According to DFT-r2SCAN, Pb2TiSnO6 (I4mm) (remark: doubtful: it includes the strain energy of another functional's geometry) has a formation energy of -2.12 eV atom⁻¹.
According to DFT-PBE, NbTiO4 (Cmmm) has an atomic volume of 11.3 A^3/atom.
At the PET-OMAD-S (machine-learned potential) level, K4AgAuSbAs (Cm) ((001)-plane biaxial strain: +1.5%) shows a strain energy Es of 1.478 meV atom⁻¹ and an average in-plane stress (σxx + σyy)/2 (tensile > 0) of 0.510 GPa.
At the DFT-r2SCAN level, rh-In2O3 (remark: doubtful: it includes the strain energy of another functional's geometry) shows a formation energy of -1.85 eV atom⁻¹. As measured, In2O3 (R-3c) has a formation enthalpy of -925.92 kJ/mol (α, 298 K).
At the DFT-PBE level, LaLuO3 (P-3m1) shows a CBM effective mass of 1.55 mₑ.
According to DFT (LDA), WRu (P-6m2) has a calculated energy gap of 0.00 eV. Experiment gives WRu (phase not stated) a band gap of 0 eV (a metal, no gap).
According to DFT-r2SCAN, a 2D sheet of NbSeTe has a work function Φ of 4.79 eV.
According to DFT (LDA), Heusler Co2MnGa (Fm-3m) has a net magnetic moment μ of 1.01 μB per atom. In experiments on it, the saturation moment per atom is 1 μB (L21 full Heusler, single crystal, SQUID magnetometry).
At the DFT-PBEsol level, cubic Laves phase YAl2 shows an atomic volume of 19.8 A^3/atom.
According to DFT-r2SCAN, MnPtGeSi (P2_1) has a net magnetic moment μ of 0.56 μB per atom.
According to PET-OMAD-S (machine-learned potential), ordered Cu3Al0.5Ga0.5 (Pmm2) (at a pressure of 10 GPa) has an atomic volume of 11.2 A^3/atom.
According to DFT-r2SCAN, Ni2Al (P-3m1) (+1.5% axial strain in the [11-20] direction) has a unit-cell parameter a of 3.954 angstrom, a cell parameter along the c axis of 4.909 angstrom, a density of 7.119 g/cm³, a mean nearest-neighbor separation of 2.402 angstrom, a shortest Ni–X distance (X in the first shell) of 2.375 angstrom and a longest Ni bond length in the first coordination shell of 2.978 angstrom.
According to DFT (LDA), ordered CdS0.6Se0.2Te0.2 (Imm2) (remark: doubtful) has a hole conductivity effective mass (directional harmonic mean) of 0.156 mₑ.
At the GW (G₀W₀@PBE) level, GeSiO4 (Cmmm) (-2% biaxial strain in the (100) plane) shows a calculated Eg (direct) of 6.219 eV.
At the DFT-PBEsol level, lautite (CuAsS) (Pnma) shows a longest S bond length in the first coordination shell of 2.281 angstrom.
At the rigid-ion Morse (force field) level, CoNi3O4 (P2/m) (-0.75% axial strain in the [100] direction) shows a strain energy Es of 0.463 meV atom⁻¹ and a uniaxial stress σ (positive in tension) of -2.126 GPa.
At the DFT-PBEsol level, GeSiC (Imm2) ((001)-plane biaxial strain: -1%) shows a density of states N(E) averaged over approximately EF ± 0.2 eV of 0.145 states/eV per atom, a strain energy Es of 1.596 meV atom⁻¹ and an average in-plane stress (σxx + σyy)/2 (tensile > 0) of -1.745 GPa.
At the DFT-r2SCAN level, Ga4NP3 (P-4m2) ([100], [001] shear strain component = +2.25%) (remark: without LO-TO splitting) shows a top zone-centre optical mode of 483 cm-1.
According to MACE-MPA-0 (machine-learned potential), NaP (P4/mmm) has an atomic volume of 18.4 A^3/atom. Experiment gives NaP (P212121) a volume of 21.60 Å³/atom (diffraction).
According to DFT-r2SCAN, MgCuO2 (Cm) has a density of states N(E) averaged over approximately EF ± 0.2 eV of 0.436 states/eV per atom, a spin polarization near EF of -99.56 % and a largest on-site spin moment of 0.643 Bohr magnetons.
At the DFT (LDA) level, HfPtSn (F-43m) shows a calculated energy gap of 0.97 eV.
At the PW91 level, ε-Cu3Sn (Pmmn) shows a density of states N(E) averaged over approximately EF ± 0.2 eV of 0.264 states/eV per atom.
At the HSE06@PBE level, willemite-II Si3N4 shows a calculated energy gap of 5.56 eV. Measurements on Si3N4 (amorphous) find a band gap of 5.0 eV (298 K).
According to Tersoff (force field), Si3Ge5 (Cm) (+0.5% biaxial strain in the (001) plane) has an atomic volume of 21.8 A^3/atom.
At the HSE06@PBE level, CsLiZnF4 (P4/mmm) shows a calculated energy gap of 6.33 eV.
According to DFT-PBE, LaYGa2O6 (P-3m1) (remark: without LO-TO splitting) has a top zone-centre optical mode of 699 cm-1.
At the BLYP level, HfZr2Ni3 (Amm2) (remark: doubtful: it includes the strain energy of another functional's geometry) shows a formation energy of -0.53 eV atom⁻¹.
According to DFT-r2SCAN, Hf4Ti3N7 (R-3m) (+1.5% axial strain in the [0001] direction) has an atomic volume of 10.8 A^3/atom.
At the DFT (LDA) level, SO6I2 (C2/c) ([010], [100] shear strain component = +0.75%) shows a calculated Eg (direct) of 1.856 eV.
According to DFT-PBE, a 2D sheet of GeBiSbS4 has a calculated energy gap of 1.01 eV.
According to DFT-PBE, Bi2TiFeO6 (Amm2) has a calculated energy gap of 0.15 eV.
At the rev-vdW-DF2 level, 1T-TaSe2 (remark: doubtful: it includes the strain energy of another functional's geometry) shows a formation energy of -0.79 eV atom⁻¹.